SrTiIr (No. 129) | r2SCAN | volume per atom 25.6 Å³ per atom
NbNi$_{3}$ (No. 166) | PET-OMat-S (machine-learned potential) | lowest ω$_{opt}$(Γ) (< 0 if imaginary) 98.75 cm-1
normal spinel MgAl$_{2}$O$_{4}$ | r2SCAN | a 8.078 Å | density 3.585 g cm⁻³ | nearest-neighbor distance averaged over all atoms 1.919 Å | mean Al–neighbor distance (6 nearest neighbors) 1.916 Å [lab value: a = 8.08 Å (fcc, 298 K), density 3.6 g/cm³ (spinel, 298 K)]
TaIrSi (No. 62), neutral silicon-site vacancy, 24-atom cell | HSE06 | average DOS within approximately ±0.4 eV of the Fermi level 0.351 states/eV per atom
PtPd$_{3}$Ga$_{4}$ (No. 146), cobalt dopant on a palladium site, 1 in 12 | PET-OMat-S (machine-learned potential) | ΔE$_{sub}$ 1.06 eV
Ca$_{6}$YSe$_{8}$ (No. 225) | LDA | average DOS within approximately ±0.4 eV of the Fermi level 0.392 states/eV per atom
Y$_{4}$Sb$_{3}$Bi (No. 221) | PET-OMat-S (machine-learned potential) | longitudinal sound speed in the polycrystalline material 3.880 km s⁻¹ | polycrystalline transverse sound velocity 2.173 km s⁻¹ | elastic Debye temperature θ$_{D}$ 230.8 K
CdHg$_{2}$Se$_{3}$(010) (No. 9), 13.0 Å film | HISS | VBM depth below vacuum 6.13 eV
AgGaTe2 (R3m), neutral Te vacancy (next to 1 Ag and 3 Ga), 28-atom cell, from the pure elements | r2SCAN | ΔE$_{f}$ 2.74 eV
Fr$_{5}$BrClI$_{3}$ (No. 8) | HSE06 | calculated bandgap 4.49 eV
MgZn$_{2}$P$_{2}$(11$\bar{2}$0) (No. 164), 3.9 Å film | HSE06+BSE | E$_{b}$ (lowest direct exciton) 0.601 eV | lowest bright exciton energy 1.567 eV
Sc3Ru2Au (P4/mmm), (110) surface, 9.2 Å film | HSE06 | calculated bandgap 0.00 eV
Hf$_{3}$In$_{5}$ (No. 65) | r2SCAN | volume per atom 21.7 Å³ per atom
MgTl$_{2}$SiTe$_{4}$ (No. 121) | PBEsol | heat of formation -0.36 eV per atom
LaPt3Al2 (Cmcm) | HISS | average DOS within approximately ±0.4 eV of the Fermi level 0.372 states/eV per atom
LaNi$_{2}$SbN (No. 63) | PBEsol+DMFT | largest long-lived d-shell local moment in the paramagnetic state 0.096 μB | maximum equal-time d-shell moment 1.036 μB | quasiparticle mass renormalization 1.392
MgSc$_{5}$Se$_{6}$ (No. 12), neutral interstitial selenium, 36-atom cell, from the pure elements | r2SCAN | ΔE$_{f}$ 2.13 eV
TaPt$_{5}$, thin film exposing the (110) face, about 14 Å thick ({311} on the underlying cubic axes) | HISS | calculated bandgap 0.00 eV
K$_{2}$AgVS$_{4}$(010) (No. 70), 16.1 Å film | PBEsol | calculated bandgap 0.73 eV
Li$_{4}$Ti$_{5}$O$_{12}$ (No. 15), gallium dopant on a titanium site (site 1 of 3), 1 in 10 | vdW-DF2 | cell spin magnetic moment 1.004 μB | maximum site-projected spin moment 0.534 μB
TiAgAl$_{3}$ (No. 160), neutral interstitial aluminum, 35-atom cell | PBEsol | average DOS within approximately ±0.4 eV of the Fermi level 0.474 states/eV per atom
CaRu$_{2}$C$_{2}$(100) (No. 139), 7.5 Å film | TM | average DOS within approximately ±0.2 eV of the Fermi level 0.333 states/eV per atom
Ba$_{3}$Sr$_{3}$Ca(0001) (No. 176), 10.3 Å film | PBEsol | work function 2.52 eV
Y$_{2}$C$_{3}$N$_{6}$ (No. 2), chromium dopant on an yttrium site, 1 in 6 | SevenNet-l3i5 (machine-learned potential) | ΔE$_{sub}$ 5.59 eV
BaMn$_{2}$PAs(100) (No. 107), 5.7 Å film | r2SCAN | total magnetic moment per atom 1.06 μB/atom
Mg$_{2}$Y$_{3}$Au$_{3}$Zn(010) (No. 38), 13.0 Å film | PBEsol | surface energy per unit area 1.36 J/m2
BaYNO(100) (No. 29), 10.7 Å film | HSE06 | calculated smallest direct gap 1.897 eV
PNF$_{2}$ (No. 36) | HSE06+D3 | volume per atom 14.0 Å³ per atom [lab value: volume 14.20 Å³/atom (diffraction)]
Y2Ge5 (Pmmn), (100) surface, 7.8 Å film | PET-OMat-S (machine-learned potential) | surface energy per unit area 0.89 J/m2
HfS$_{2}$(001) (No. 227), 5.1 Å film | LDA (remark: doubtful: it includes the strain energy of another functional's geometry) | surface energy per unit area 0.67 J/m2
Y$_{2}$Au$_{2}$Sn (No. 136) | EV93 | average DOS within approximately ±0.4 eV of the Fermi level 0.471 states/eV per atom
NbPo2H (R3m) | rVV10 (remark: without LO-TO splitting) | ω$_{max}$(Γ) 756 cm-1